According to PBEsol, CoNi₄Cu₅ [#187] (+3% biaxial (0001) strain at constant perpendicular cell length) has a net magnetic moment μ of 0.19 μB per atom. According to PBEsol, Hf3V2 [P3m1] (remark: doubtful) has a net magnetic moment μ of 0.26 μB per atom. At the PBE level, AgFeC2O6 [R-3] (-3% uniaxial strain along [0001]) (remark: not the ground state) shows a net magnetic moment μ of 0.50 μB per atom. As measured, Fe0.6Ni0.4 (alloy, Fm-3m) has a saturation moment per atom of 1.8 μB (experimental value quoted from Swartzendruber et al.). According to revTPSS, Fe₃Ni₂ [#123] has a net magnetic moment μ of 1.85 μB per atom. According to r²SCAN, Rb₃Mn₂NiF₉ [#194] has a net magnetic moment μ of 0.00 μB per atom. According to PBEsol+U, AgCrS2 [P-3m1] has a net magnetic moment μ of 0.75 μB per atom. According to PBEsol, Ti₄Co₅Ni [#123] (+0.5% equibiaxial strain in (110)) (remark: doubtful) has a net magnetic moment μ of 0.09 μB per atom. According to PBEsol, an isolated sheet of MnPTe₃ (-3% equibiaxial in-plane strain) has a net magnetic moment μ of 0.33 μB per atom. At the PBE level, MnFe₂CoB₂ [#8] (-0.8% equibiaxial strain in (001)) shows a net magnetic moment μ of 0.87 μB per atom. At the LDA level, IrCo [#194] (+3.6% biaxial (0001) strain at constant perpendicular cell length) (remark: not the ground state) shows a net magnetic moment μ of 0.85 μB per atom. According to r²SCAN, CuAlCr₄S₈ [#216] (+1.5% equibiaxial strain in (001)) has a net magnetic moment μ of 0.86 μB per atom. At the PBEsol level, Fe₄Ni₃ [#71] (-1.2% equibiaxial strain in (001)) shows a net magnetic moment μ of 1.70 μB per atom.